Simulation summary

* Cd1 S4 Zn3 in P-43m: DFT-LDA mean electron effective mass 0.15 electron masses
* As1 H1 Li4 in I41/a: WC mean electron effective mass 0.30 electron masses
* InI (indium monoiodide), two-dimensional crystal, uniaxial strain of -0.5% in the sheet plane, transverse to the shortest primitive vector: GLLB-SC (remark: doubtful) mean electron effective mass 0.25 electron masses
* H2 O3 Te1 in P1, at 10 gigapascals: PBEsol+D3 mean electron effective mass 0.67 electron masses
* monoclinic hafnium dioxide, +1.5% isotropic strain within the (001) plane: GGA-PBEsol mean electron effective mass 1.35 electron masses
* N2 O1 Si1 Zr1 in Cc: DFT-LDA mean electron effective mass 2.32 electron masses
* Ge1 O8 Sn3 in C2/m: GGA-PBEsol mean electron effective mass 0.18 electron masses
* Ge2 O8 Si1 Sn1 in Immm: PBEsol+D3 mean electron effective mass 0.25 electron masses
* rhombohedral LaAlO3 in R-3c, +3% biaxial strain in the (11-20) plane, other dimensions held: GGA-PBEsol mean electron effective mass 0.68 electron masses
* hexagonal La2O3 in P-3m1, +2% uniaxial strain along [0001]: DFT-LDA (remark: doubtful) mean electron effective mass 1.40 electron masses
* SnSi3O8 in P3, +3% biaxial strain in the (0001) plane: r²SCAN mean electron effective mass 0.76 electron masses
* zinc-blende germanium carbide, -2.25% isotropic strain within the (110) plane: GGA-PBEsol mean electron effective mass 0.32 electron masses
* Al8 Ga1 In1 P10 in Cm: GGA-PBE (remark: doubtful) mean electron effective mass 0.35 electron masses
* Ca1 Cd1 Hg6 S8 in P-42m: GGA-PBEsol mean electron effective mass 0.06 electron masses
* rock-salt SrTe in Fm-3m, -1.6% biaxial strain in the (001) plane: r²SCAN (remark: doubtful) mean electron effective mass 0.35 electron masses
* Ca1 O6 Sc2 Zr1 in P21/c: GGA-PBE mean electron effective mass 1.41 electron masses
* B2 N1 P1 in P-6m2: rev-vdW-DF2 mean electron effective mass 0.29 electron masses
* trirutile zinc tantalate: GGA-PBE mean electron effective mass 0.96 electron masses
* BaAg2ZrTe4 in Cmm2, +1% uniaxial strain along [010]: AM05 mean electron effective mass 0.52 electron masses
* O6 Pb2 Sn1 Ti1 in R3m: GGA-PBE mean electron effective mass 0.43 electron masses
* Ge1 O8 Ti3 in Cmmm, +2.4% (010) biaxial strain, out-of-plane dimension fixed: GFN1-xTB (tight binding) (remark: doubtful) mean electron effective mass 1.68 electron masses
* 1T-HfS2 in P-3m1, +2% uniaxial strain along [1-100], other dimensions held: DFT-LDA (remark: doubtful) mean electron effective mass 0.54 electron masses
* I1 P1 Sn1 in Cm, [010], [001] shear strain component = +1.12%: GGA-PBEsol mean electron effective mass 0.23 electron masses
* InGaZnO4 (indium gallium zinc oxide) in R3m, -1.2% axial strain in the [0001] direction: BLYP mean electron effective mass 0.17 electron masses [experiment: unstrained InGaZnO4 (amorphous): electron mass = 0.34 m_e]
* ScIn2GaO6 in R3, -2% biaxial strain in the (0001) plane: GGA-PBE mean electron effective mass 0.28 electron masses
* AlScO3 in Pm-3m: GGA-PBEsol mean electron effective mass 0.61 electron masses
* O6 Pb1 Sr1 Ti2 in Imm2, -1.5% axial strain in the [001] direction: PBE+U mean electron effective mass 0.82 electron masses
* sphalerite-type cadmium(II) telluride: DFT-LDA mean electron effective mass 0.05 electron masses [experiment: electron mass = 0.096 m_e]
* MoSSe in P63mc, +0.8% uniaxial strain along [1-100]: GFN1-xTB (tight binding) (remark: doubtful: it relaxed to a cell whose proportions differ from the given one's by over 8%) mean electron effective mass 0.87 electron masses
* Al4Se3S in P3m1, +0.8% biaxial strain in the (0001) plane: r2SCAN+rVV10 mean electron effective mass 0.48 electron masses
* CsMgI3 (cesium magnesium triiodide) in P63/mmc, constrained to the CsMnI3 lattice: GGA-PBE mean electron effective mass 0.59 electron masses
* ZrMoO5 in I4mm, at 12 GPa: DFT-LDA (remark: doubtful) mean electron effective mass 0.38 electron masses